DFT results

Compound, Space group, System, Method, Remark, Result, expt.
zinc blende GaP, -, -1.5% (001) biaxial strain, DFT (PBEsol), without LO-TO splitting, highest Γ-point phonon frequency 365 cm-1, unstrained GaP (F-43m): highest zone-centre phonon = 364.2 cm⁻¹ (far-infrared ellipsometry)
PbAlGeH, P3m1, -, revPBE, -, formation enthalpy 0.17 eV atom⁻¹, -
rock-salt CsBr, Fm-3m, -, DFT (PBEsol), -, average volume per atom 46.4 Å3/atom, -
diamond (C), -, -, GFN1-xTB (tight binding), without LO-TO splitting, highest Γ-point phonon frequency 1320 cm-1, "highest zone-centre phonon = 1332 cm⁻¹ (diamond, single crystal, Raman)"
RuMo3N4, P-6m2, -, DFT (PBE), -, electronic density of states near the Fermi level (within about 0.2 eV) 0.530 states/eV per atom, -
rock salt HfN, Fm-3m, -, rev-vdW-DF2, -, average volume per atom 11.5 Å3/atom, volume = 11.53 Å³/atom (diffraction)
VAlNAs, P3m1, -, r2SCAN meta-GGA, -, electronic density of states near the Fermi level (within about 0.2 eV) 0.291 states/eV per atom; ⟨vF⟩ 3.962 10⁵ m/s; DOS spin polarization near EF 65.50 %; largest local spin magnetic moment μ_spin 1.737 μ_B, -
rock salt SrS, Fm-3m, -1.5% (001) biaxial strain, HSE06@PBE, -, calculated Eg 3.40 eV, "unstrained SrS (face-centred cubic, Fm-3m): band gap = 4.3 eV"